According to DFT (LDA), monoclinic ScGaAl2N4 [Cm] (remark: doubtful: it includes the strain energy of another functional's geometry) has a formation energy of -1.48 eV per atom. At the DFT-r2SCAN level, tetragonal lanthanum fluoroselenide (remark: without LO-TO splitting) shows a highest zone-center phonon frequency of 295 cm⁻¹. At the PET-OMAD-S+D3(BJ) (machine-learned potential) level, ScAlWO6 [P312] shows a bulk modulus of 184 GPa. According to PET-OMat-S (machine-learned potential), Fe2Se3 [R-3c] has an elastic constant C44 of 87.99 GPa, a Poisson's ratio (Hill average) of 0.225, a longitudinal speed of sound in a polycrystal of 5.120 km/s, a transverse speed of sound in a polycrystal of 3.050 km/s and an elastic Debye temperature of 396.7 K. According to DFT-PBEsol, orthorhombic GeTiO4 [Cmmm] (remark: without LO-TO splitting) has a highest zone-center phonon frequency of 808 cm⁻¹. At the PET-OMAD-S (machine-learned potential) level, monoclinic In2Ga4Sb5P [Cm] shows a shear modulus (Hill average) of 22.41 GPa, a Young's modulus (Hill average) of 58.26 GPa, a highest zone-centre vibration of the computed cell of 319.9 cm⁻¹, an energy of mixing from InGa2P3 and InGa2Sb3 in the Cmc21 structure of 24.61 meV/atom, a Poisson's ratio (Hill average) of 0.300 and a Vickers hardness (empirical estimate) of 3.384 GPa. According to DFT-PBEsol, MnP-type tungsten monophosphide [Pnma] (+2% equibiaxial strain in (010)) has a volume of 14.6 Å³ per atom. When unstrained WP (Pnma) is measured, the volume is 14.39 Å³/atom (diffraction). At the DFT-PBEsol level, triclinic CdAl5 [P-1] (remark: doubtful: the cells may differ in a second way, such as a distortion that only some of them made, so their differences needn't come from the stated change) shows an electron-phonon coupling constant λ of 0.513 and an electrons' mean free path at 300 K of 13.27 nm. At the DFT-PBEsol level, orthorhombic FeNi3B2 [Fmm2] (remark: not the ground state) shows a density of states within about 0.2 eV of the Fermi level of 0.788 states/eV per atom, a spin polarisation near the Fermi level of -25.67 %, a shear modulus (Hill average) of 116.0 GPa, a Young's modulus (Hill average) of 304.2 GPa, a largest spin moment on one atom of 1.607 μB and a Poisson's ratio (Hill average) of 0.311. At the DFT-PBEsol level, Ba2RuZnO6 [Fm-3m] (remark: not the ground state; without LO-TO splitting) shows a highest zone-center phonon frequency of 717 cm⁻¹. At the WC level, hexagonal BaNi3Ag2 [P6/mmm] shows a density of states within about 0.2 eV of the Fermi level of 0.981 states/eV per atom. According to DFT-r2SCAN, orthorhombic LiMgVO4 [Cmcm] has a formation energy of -2.78 eV per atom. According to RPA@PBEsol, cubic Ti3Rh [Fm-3m] (remark: not the ground state; doubtful: it includes the strain energy of another functional's geometry) has a formation energy of -0.33 eV per atom. According to r2SCAN+SOC, orthorhombic MgHfIr2 [Immm] has a calculated band gap of 0.00 eV. At the DFT-r2SCAN level, tetragonal Ba2AuInO4 [P4/mmm] shows a median energy of the optical transitions of 7.210 eV. At the DFT-PBEsol level, MgSiO3 [R32] (at 2 GPa) (remark: without LO-TO splitting) shows a highest zone-center phonon frequency of 823 cm⁻¹. When MgSiO3 (R-3) at ambient pressure is measured, the highest zone-centre phonon is 802 cm⁻¹ (powder, 293 K, Raman spectroscopy). According to DFT-r2SCAN, cubic NbW [Fd-3m] (-3% axial strain in the [001] direction) has a density of 13.88 g/cm³, a mean distance to the nearest neighbour of 2.782 Å, a shortest distance from W to its first shell of neighbours of 2.782 Å, a longest distance from W to its first shell of neighbours of 2.782 Å and a mean transverse strain of 0.955 %. According to BEEF-vdW, monoclinic TiSe2Br2 [C2/m] (in the unit cell of ZrSe2Br2) has a calculated band gap of 0.81 eV. At the DFT-r2SCAN level, TiVGe2Si2 [C2] shows a resistivity at 300 K of 17.9 μΩ cm. At the HSE03 level, trigonal lithium indium ditelluride (LiInTe2) [P3m1] shows a calculated band gap of 0.87 eV. Experimentally, LiInTe2 (chalcopyrite, I-42d) has a band gap of 1.46 eV. According to r2SCAN+D3(BJ), orthorhombic SnCl3Br [Pmn21] (pressure: 3 GPa) has a calculated smallest direct gap of 3.037 eV. At the r2SCAN+rVV10+SOC level, rhombohedral Mg5ZnS3Se3 [R3] shows a volume of 23.6 Å³ per atom. According to HSE06+D3, Cu2SnBr6 [R-3] (at 4 GPa) has a lowest optical phonon at the zone centre (negative if imaginary) of 25.13 cm⁻¹. At the WC level, rhombohedral Sr2BiI [R-3m] shows a calculated band gap of 1.15 eV. At the MACE-MPA-0+D3(BJ) (machine-learned potential) level, rhombohedral CsCl3 [R-3m] shows an elastic constant C11 of 13.87 GPa, an elastic constant C12 of 11.73 GPa, an elastic constant C13 of 10.93 GPa, an elastic constant C33 of 12.21 GPa and an elastic constant C44 of -0.68 GPa. At the PBEsol+D3(BJ) level, tetragonal magnesium telluride (MgTe) [P42/mnm] shows a calculated band gap of 2.35 eV. Measurements on MgTe (F-43m) find a band gap of 3.6 eV. At the r2SCAN+D4 level, orthorhombic In5P2As2Sb [Imm2] (remark: doubtful: the gap is so narrow that the bands may be crossed or inverted) shows a calculated band gap of 0.02 eV. At the DFT-PBEsol level, monoclinic AuGeTe4 [C2/m] shows a lattice constant a of 12.63 Å, a lattice constant b of 4.175 Å, a lattice constant c of 7.085 Å, a density of 8.325 g/cm³, a mean distance to the nearest neighbour of 2.814 Å and a β of the conventional cell of 123.6 °. According to DFT-r2SCAN, tetragonal silver aluminium diselenide (AgAlSe2) [P-4m2] (-1.5% equibiaxial strain in (001)) has a calculated smallest direct gap of 1.368 eV. Experimentally, unstrained AgAlSe2 (chalcopyrite, I-42d) has a band gap of 2.55 eV. At the DFT-PBEsol level, monoclinic Ge5Si3 [Pm] (+2.4% equibiaxial strain in (001)) shows a lowest optical phonon at the zone centre (negative if imaginary) of 62.06 cm⁻¹. At the DFT-HSE06 level, MgHg4STe4 [I-4m2] (at 1.5 GPa) shows a volume of 31.9 Å³ per atom. According to DFT-r2SCAN, cubic NiPd3In8 [Pm-3m] has a formation energy of -0.41 eV per atom.